Calculated properties

Formula	Symmetry	System	Functional	Remark	V/N [Å³ per atom]	measured
Al3Cu2Pt	P-3m1	-	BEEF-vdW	-	13.9	-
Ca3SiO	Pnma	at a pressure of 3 GPa	SOGGA	doubtful	19.4	Ca3SiO (Pnma) at ambient pressure: volume = 20.98 Å³/atom (diffraction)
CdP2	Pna21	-1% biaxial strain in the (100) plane	PET-MAD-S 1.6 (machine-learned potential)	-	23.1	unstrained CdP2 (Pna21): volume = 23.07 Å³/atom (diffraction)
ZrBi2CaO6	R3	-	r²SCAN	-	15.1	-
GaNiCuTi	F-43m	-	LAK	-	13.4	-
cassiterite (tin dioxide)	-	+1.5% biaxial strain parallel to (100)	r²SCAN	-	12.2	unstrained SnO2 (P42/mnm): volume = 11.92 Å³/atom (diffraction)
Ti4CoCu3	I4mm	-0.8% biaxial strain in the (001) plane	r²SCAN	-	13.8	-
CAl4Cl6O	R3m	at a pressure of 0.5 GPa	PET-MAD-S 1.6+D3(BJ) (machine-learned potential)	-	24.9	-